DFT (r2SCAN) gives rhombohedral RbZn2(BO3)Br2 [R32, No. 155] a formation energy per atom of -1.9 eV per atom.

Experiment gives HfPt (Cmcm) a formation enthalpy of -226 kJ/mol (experimental value quoted from Gachon et al.). DFT (r2SCAN) predicts that B33 HfPt has a formation energy per atom of -1.2 eV per atom.

DFT (PBEsol) gives MgHgCd [P4mm] a formation energy per atom of -0.2 eV per atom.

DFT (r2SCAN) gives trigonal K2Na(IO3)3 [P3c1, No. 158] a formation energy per atom of -1.0 eV per atom.